Simulation summary

We ran revPBE on a two-dimensional crystal of VOBr (strained +1% along both in-plane axes) and found that its net moment is 0.7 μB per atom. When Nb2Se3 (P21/m, No. 11) is calculated with GFN1-xTB (tight binding), the density of states within about 0.2 eV of the Fermi level is 0.940 states/eV per atom. We ran vdW-DF-cx on L12 YAl3 and found that its volume is 19 Å³ per atom. When LaScO3 (P3m1, No. 156) is calculated with SevenNet-0 (machine-learned potential) (remark: without LO-TO splitting), the top optical phonon is 589 cm⁻¹. We ran PBE on GaScN2 (P4/mmm, No. 123) (fixed GaAlN2 cell) and found that its mean distance to the nearest neighbour is 2.089 Å and its mean distance from the Sc site to its 6 nearest neighbours is 2.089 Å. We ran PBEsol on a two-dimensional crystal of AlNbAs2Br2 (strained -0.8% along both in-plane axes) (remark: doubtful) and found that its ionization potential is 5.3 eV. When hcp Cu ((0001)-plane biaxial strain: -1.6%) is calculated with LDA (VWN), the calculated band gap is 0.0 eV. In the lab, unstrained Cu (Fm-3m) shows a band gap of 0 eV (a metal, no gap). When O1-NiO2 (P-3m1, No. 164) is calculated with r²SCAN0, the calculated band gap is 3.3 eV. When α-CuAlCl4 (uniaxial strain ε = +0.5% along [001]) is calculated with rSCAN, the calculated band gap is 3.1 eV. Experiment gives unstrained CuAlCl4 (P-42c) an optical gap of 4.3 eV (powder, diffuse reflectance edge). We ran r²SCAN+SOC on MoSi2-type Hf2Cu (I4/mmm, No. 139) and found that its calculated band gap is 0.0 eV. When TiIn (P4/mmm, No. 123) is calculated with PBE, the volume is 19 Å³ per atom. We ran WC on CaMg2PBi (P3m1, No. 156) ((11-20)-plane biaxial strain: +3.6%) and found that its energy relative to the unstrained cell is 16.59 meV/atom and its mean in-plane stress, positive in tension is 2.727 GPa. When TiIr3O8 (Cmmm, No. 65) (uniaxial strain ε = -2% along [001]) is calculated with RPBE, the calculated band gap is 0.0 eV. We ran r²SCAN on Ni (Fm-3m) (-1.5% biaxial strain in the (111) plane) and found that its density of states within about 0.2 eV of the Fermi level is 1.238 states/eV per atom, its mean Fermi velocity is 3.524 10⁵ m/s, its spin polarisation near the Fermi level is -77.11 % and its largest spin moment on one atom is 0.717 μB. In the lab, unstrained Ni (Fm-3m) shows an ordered moment of 0.6 μB (for Ni, reduced to saturation at 0 K). We ran Stillinger-Weber (force field) on CdHgZnSe3 (P3m1, No. 156) and found that its bulk modulus is 57 GPa. We ran AM05 on Cu2O (Pn-3m) (remark: without LO-TO splitting) and found that its top optical phonon is 647 cm⁻¹. Experiment gives it a highest zone-centre phonon of 605 cm⁻¹ (cuprite, single crystal, infrared reflectance with Kramers-Kronig transformation). We ran PET-MAD-S 1.6 (machine-learned potential) on Ga4N3As (P3m1) (-3% uniaxial strain along [1-100]) and found that its volume is 14 Å³ per atom. When Ni2Ag3Cu2Ga (Pmmm, No. 47) is calculated with PBE, the energy of formation is 0.0 eV per atom. We ran PBE+D3(BJ) on Sn2S3Se (P3m1, No. 156) and found that its elastic constant C13 is 14.38 GPa, its elastic constant C33 is 29.88 GPa, its elastic constant C44 is 11.01 GPa and its Poisson's ratio (Hill average) is 0.239. We ran LDA on WSnTe4 (P-6m2, No. 187) and found that its density of states within about 0.2 eV of the Fermi level is 0.393 states/eV per atom. When a two-dimensional crystal of TiZrSe2Te2 is calculated with BLYP (remark: doubtful), the work function is 4.6 eV. When Cd2HfTiO6 (R3, No. 146) (+2% biaxial (0001) strain at constant perpendicular cell length) is calculated with RPBE, the calculated band gap is 2.4 eV. We ran PBEsol on Li2Pt7Pd7 (C2, No. 5) ((001)-plane biaxial strain: +1%) and found that its longest distance from Pd to its first shell of neighbours is 2.763 Å and its strain normal to the (001) plane is -0.815 %. We ran PBE on B2 NiGa (Pm-3m, No. 221) ((110)-plane biaxial strain: -2%) and found that its calculated band gap is 0.0 eV.